crystal	symmetry	theory	result	experiment
SrAl2Si2	P-3m1	GGA-PBE	lattice constant a 4.209 Å; cell parameter along the c axis 7.446 Å; ρ_calc 2.875 g/cm³; average nearest-neighbor distance 2.667 Å; minimum nearest-neighbour distance 2.538 Å	a = 4.19, c = 7.429 Å (trigonal CaAl2Si2-type, powder XRD)
trigonal Mg3Sb2	-	r²SCAN	lattice constant a 4.568 Å; cell parameter along the c axis 7.241 Å	a = 4.58 Å (α, hP5)